First-principles data

Experimentally, Ta2Co (I4/mcm) has a volume of 15.49 Å³/atom (diffraction).
Q: What does DFT-PBEsol give for tetragonal Ta2Co in I4/mcm, tetragonal?
A: The cell volume per atom is 15.0 Å³/atom.

Task: estimate the GFN1-xTB (tight binding) result for tetragonal Ga7AlAs8 in P-4m2, tetragonal.
Answer: cell volume per atom 23.8 Å³/atom

Q: What does DFT-r2SCAN give for orthorhombic Al2YN3 in Immm, orthorhombic?
A: The cell volume per atom is 10.6 Å³/atom.

Task: estimate the DFT-PBEsol result for orthorhombic AuInSn in Amm2, orthorhombic (ε_[001] = -2%, uniaxial).
Answer: cell volume per atom 23.8 Å³/atom

Task: estimate the DFT-PBEsol result for tetragonal RuPd2NiGe2 in P-4m2, tetragonal (+1% biaxial strain parallel to (001)).
Answer: cell volume per atom 14.2 Å³/atom

Task: estimate the PET-OMat-S (machine-learned potential) result for orthorhombic NbMoRuCo in Pmmm, orthorhombic (-0.5% biaxial strain parallel to (100)).
Answer: cell volume per atom 14.5 Å³/atom

Q: What does DFT-r2SCAN give for trigonal CuAl5 in P-3m1, trigonal (ε_[0001] = -3%, uniaxial)?
A: The cell volume per atom is 15.1 Å³/atom.

Q: What does DFT-PBEsol give for trigonal Mo7CrN8 in P3m1, trigonal (+1.2% biaxial strain parallel to (0001))?
A: The cell volume per atom is 9.8 Å³/atom.

Task: estimate the DFT-PBEsol result for cubic Co2NiSn in F-43m, cubic.
Answer: cell volume per atom 12.6 Å³/atom

Q: What does PET-OMAD-S (machine-learned potential) give for tetragonal LuInN2 in P4/mmm, tetragonal?
A: The cell volume per atom is 12.7 Å³/atom.

Task: estimate the GFN1-xTB (tight binding) result for hexagonal Mo2S3Se in P-6m2, hexagonal (P-6m2-ordered, unlike-pair fraction 15%) (remark: doubtful: it relaxed to a cell whose proportions differ from the given one's by over 8%).
Answer: cell volume per atom 18.4 Å³/atom

Task: estimate the DFT-r2SCAN result for monoclinic InGa5N6 in Cm, monoclinic (ε_[001] = +1%, uniaxial).
Answer: cell volume per atom 12.1 Å³/atom

As measured, unstrained GaP (F-43m) has a volume of 20.24 Å³/atom (diffraction).
Q: What does DFT (LDA) give for wurtzite gallium monophosphide in P63mc, hexagonal (-1.5% biaxial strain parallel to (0001))?
A: The cell volume per atom is 19.6 Å³/atom.

Task: estimate the PET-OMat-S (machine-learned potential) result for rhombohedral In5Sb4As in R3m, rhombohedral (ε_[0001] = -1.5%, uniaxial).
Answer: cell volume per atom 34.9 Å³/atom

Q: What does MACE-MPA-0 (machine-learned potential) give for monoclinic SnGe2SiO8 in C2/m, monoclinic (-1% biaxial strain parallel to (001))?
A: The cell volume per atom is 9.8 Å³/atom.

Experimentally, KCl (Fm-3m) has a volume of 30.94 Å³/atom (diffraction).
Q: What does PET-MAD-S 1.6+D3(BJ) (machine-learned potential) give for rock-salt muriate of potash?
A: The cell volume per atom is 30.3 Å³/atom.